KTl2MoF6 (Fm-3m): calculated and measured properties

Density: calculated: DFT (PBE) 5.6 g/cm³; DFT (r2SCAN) 5.92 g/cm³; r2SCAN+U 5.89 g/cm³ | experiment: 6 g/cm³ (elpasolite, powder)
Lattice constant a: calculated: DFT (PBE) 9.199 Å | experiment: 8.98 Å (elpasolite, powder diffraction); 8.97 Å (powder, X-ray diffraction); 8.977 Å (diffraction)
Volume: calculated: DFT (r2SCAN) 18.46 Å³/atom; r2SCAN+U 18.56 Å³/atom; DFT (PBE) 19.46 Å³/atom; MACE-MPA-0 (machine-learned potential) 19.99 Å³/atom | experiment: 18.09 Å³/atom (diffraction)